r²SCAN gives Nb$_{4}$InGeN$_{2}$ (space group P-6m2, No. 187) a volume of 14.9 Å³/atom. HSE12s gives Ti$_{4}$Cr (space group I4/m, No. 87) (under biaxial strain of +3% in the (001) plane) a volume of 16.8 Å³/atom. PET-OMAD-S (machine-learned potential) predicts that SrHg$_{2}$Al$_{2}$ (space group Fmmm, No. 69) has a volume of 22.9 Å³/atom. LDA gives MgLaPd$_{2}$ (space group R-3m, No. 166) a volume of 20.4 Å³/atom. GGA-PBEsol gives TiNb$_{2}$Co (space group Imm2, No. 44) a volume of 15.2 Å³/atom. TM gives rutile tungsten dioxide (under biaxial strain of +0.5% in the (100) plane) a volume of 11.2 Å³/atom. In experiments on unstrained WO2 (P21/c), the volume is 11.09 Å³/atom (diffraction). vdW-DF-C09 gives Mg$_{5}$S$_{2}$Se$_{2}$Te (space group R3m, No. 160) a volume of 26.5 Å³/atom. HSE gives PdAuNiSn$_{2}$ (space group P3m1, No. 156) (under biaxial strain of -0.5% in the (10-10) plane) a volume of 18.2 Å³/atom. LDA gives LaMnSbO$_{6}$ (space group P312, No. 149) a volume of 12.9 Å³/atom. HSE gives Cu$_{2}$ZnSiS$_{2}$Se$_{2}$ (space group Fmm2, No. 42) (under biaxial strain of -1% in the (001) plane) a volume of 19.7 Å³/atom. GGA-PBEsol predicts that SrGaAlTe$_{4}$ (space group P4/nbm, No. 125) has a volume of 31.7 Å³/atom. GFN1-xTB (tight binding) gives SnGe7 (space group I-42m) a volume of 25.1 Å³/atom.